DFT results

| crystal | symmetry | case | observed | functional | mean atomic volume [Å3/atom] |
|---|---|---|---|---|---|
| Co4Fe2AlGa | Pmmn | 2 + 2 superlattice | - | DFT-LDA | 10.8 |
| LiCuAl2Se2S2 | P-4 | 2 + 2 superlattice | - | HSE | 20.7 |
| RuFeN4 | P2/m | periodic 1/1 multilayer | - | PET-OMat-S (machine-learned potential) | 8.4 |
| RhAuS2 | P2/c | - | - | HISS | 18.3 |
| VNbIn2O8 | C2/m | periodic 2/2 multilayer | - | GGA-PBEsol | 14.0 |
| In2O3 | P-3m1 | - | In2O3 (R-3c): volume = 12.61 Å³/atom (diffraction) | r²SCAN | 12.4 |
| SnTe2 | P-3m1 | - | - | rev-vdW-DF2 | 31.3 |
| AgTi2Zr2 | Cmme | periodic 2/2 multilayer | - | r²SCAN | 19.6 |
| ordered Hf0.25Zr0.25Ti0.5Te2 | P2/m | periodic 2/2 multilayer | - | rev-vdW-DF2 | 28.1 |
| RuPd | P-3m1 | periodic 2/2 multilayer | - | N12 | 14.1 |
| ordered Hf0.5Zr0.5Ge | P21/m | periodic 4/4 multilayer | - | r²SCAN | 18.5 |
| Al4PtNi | P4/mmm | periodic 1/1 multilayer | - | DFT-LDA | 15.6 |
| Ca2ZrSiO6 | P4/mmm | 1 + 1 superlattice | - | r²SCAN | 11.7 |
| NaCl-type GaTe | - | - | GaTe (C2/m): volume = 29.94 Å³/atom (diffraction) | r²SCAN+D3(BJ) | 24.4 |
| Ta2AsP | Pmm2 | 2 + 2 superlattice | - | r²SCAN | 16.6 |
| CuNi3Ca2SiGe | P3m1 | periodic 1/1 multilayer | - | SevenNet-0 (machine-learned potential) | 17.7 |
| Sc2RuCu | Fm-3m | - | - | HSE | 16.6 |
| AlHf2 | Cmcm | - | - | GGA-PBEsol | 19.5 |
| CdSr2Si | Amm2 | - | - | GGA-PBEsol | 30.7 |
| cubic SrF2 | Fm-3m | - | volume = 15.54 Å³/atom (diffraction) | AFQMC | 16.2 |
| Mg2Si | Fm-3m | - | volume = 21.34 Å³/atom (diffraction) | HSE | 21.1 |
| Ba2Sr2Hg3Ga | Pmm2 | 1 + 1 superlattice | - | r²SCAN | 35.0 |
| AuPtTaMg | P4mm | periodic 1/1 multilayer | - | GGA-PBEsol | 16.3 |
| ordered Sc0.25Ga0.25In0.25Al0.25N | Pm | periodic 1/1 multilayer | - | GAM | 13.4 |